Simulation summary

When monoclinic N2Se3O (Cc) is calculated with r2SCAN+D3(BJ) (remark: doubtful), the E_form is 0.38 eV atom⁻¹.
We ran DFT-HSE06 on tetragonal Sr2ZnF6 (I4/mmm) and found that its E_form is -3.46 eV atom⁻¹.
We ran vdW-DF-C09 on tetragonal Cu2NiSn (P4/nmm) (remark: doubtful: it relaxed to a cell whose proportions differ from the given one's by over 8%) and found that its E_form is -0.01 eV atom⁻¹. When Cu2NiSn (alloy, Fm-3m) is measured, the formation enthalpy is -56.39 kJ/mol (298 K, tin solution drop calorimetry).
We ran AM05 on monoclinic CaSeF (C2/m) and found that its E_form is -2.56 eV atom⁻¹.
We ran DFT-r2SCAN on FePt2Ga (I4/mmm) and found that its E_form is -0.47 eV atom⁻¹.
We ran DFT-r2SCAN on monoclinic Y6As2P3Te (C2/m) and found that its E_form is -1.85 eV atom⁻¹.
We ran DFT-r2SCAN on orthorhombic HgCd2SSe2 (Imm2) and found that its E_form is -0.59 eV atom⁻¹.
We ran MACE-MPA-0 (machine-learned potential) on VSe2 (P63mc) (remark: doubtful: it includes the strain energy of another functional's geometry) and found that its E_form is -0.69 eV atom⁻¹.